DFT results

La2NiPdZn in Imm2, no. 44
functional: optB86b-vdW
remark: doubtful: it includes the strain energy of another functional's geometry
E_form: -0.54 eV/atom

La2NiCdO6 in R3, no. 146, R3 order with 71% unlike pairs
functional: DFT-PBEsol
mean atomic volume: 13.0 Å³/atom

BaRhTeO6 in P312, no. 149
functional: WC
spin polarisation of the electronic states near the Fermi level: -87.91 %
maximum local spin moment: 0.580 μ_B

ordered Mg0.125Zn0.875S in I-42m, no. 121
functional: DFT (r2SCAN)
hole eff. mass (directional harmonic avg.): 0.436 mₑ

ordered TiMoS0.5Se3.5 in P3m1, no. 156
functional: SCAN
remark: doubtful: it includes the strain energy of another functional's geometry
E_form: -0.91 eV/atom

monoclinic MgWO4
functional: TM
mean atomic volume: 11.0 Å³/atom
expt.: volume = 11.00 Å³/atom (diffraction)

B2 ZnY
functional: DFT-PBEsol
mean density of states in a window of roughly ±0.2 eV centred on EF: 1.134 states/eV per atom
⟨vF⟩: 2.932 10⁵ m/s
Hill-averaged shear modulus GH: 35.26 GPa
Hill Young's modulus EH: 89.95 GPa
c11: 97.06 GPa
c12: 51.69 GPa
expt.: C11 = 94 GPa, C12 = 46.5 GPa (single crystal, single-crystal measurement)

CuTiO3 in P-1, no. 2
functional: DFT-PBEsol
remark: doubtful: the gap is so narrow that the bands may be inverted
hole eff. mass (directional harmonic avg.): 1.979 mₑ